According to PW91, ordered Cd0.5Mg0.5S0.5Se0.5 [R3m] has a mean atomic volume of 26.2 Å3/atom.

At the DFT (PBEsol) level, argutite (GeO2) shows a mean atomic volume of 9.4 Å3/atom. When it is measured, the volume is 9.26 Å³/atom (diffraction).

According to DFT (PBEsol), WMoCSi [Pmm2] has a mean atomic volume of 12.7 Å3/atom.

At the SCAN level, CSi5 [I-4m2] shows a mean atomic volume of 16.4 Å3/atom.

At the DFT (PBEsol) level, ordered Ga0.25Al0.75As [P-4m2] shows a mean atomic volume of 22.9 Å3/atom.

According to DFT (PBEsol), LaNi2Si2 [I4/mmm] has a mean atomic volume of 15.9 Å3/atom.

At the PET-OMat-S (machine-learned potential) level, tetragonal SnP shows a mean atomic volume of 22.9 Å3/atom.

According to PET-OMat-S (machine-learned potential), ordered Si0.5Ge0.5 [Pmma] has a mean atomic volume of 21.9 Å3/atom.

At the EAM (force field) level, beta-MgPd3 [Pm-3m] shows a mean atomic volume of 16.0 Å3/atom.

At the TPSS level, tetragonal PtS (at 10 GPa) shows a mean atomic volume of 17.6 Å3/atom. As measured, PtS (P42/mmc) at ambient pressure has a volume of 18.36 Å³/atom (diffraction).

According to SevenNet-0 (machine-learned potential), fcc Ag has a mean atomic volume of 18.1 Å3/atom. In experiments on it, the volume is 17.06 Å³/atom (diffraction).

According to DFT (PBE), ordered InSb0.5P0.5 [P-4m2] has a mean atomic volume of 31.5 Å3/atom.

According to BLYP, 3R-CuAlO2 has a mean atomic volume of 10.7 Å3/atom. When it is measured, the volume is 10.04 Å³/atom (diffraction).

According to DFT (PBEsol), YScAlN3 [P3m1] (-3% biaxial strain in the (0001) plane) has a mean atomic volume of 10.7 Å3/atom.

According to RPBE, rock-salt ZrC [Fm-3m] has a mean atomic volume of 13.3 Å3/atom. Measurements on ZrC (Fm-3m) find a volume of 12.98 Å³/atom (298 K, diffraction).

At the MACE-MPA-0 (machine-learned potential) level, RuCuTi2 [P4/mmm] shows a mean atomic volume of 14.4 Å3/atom.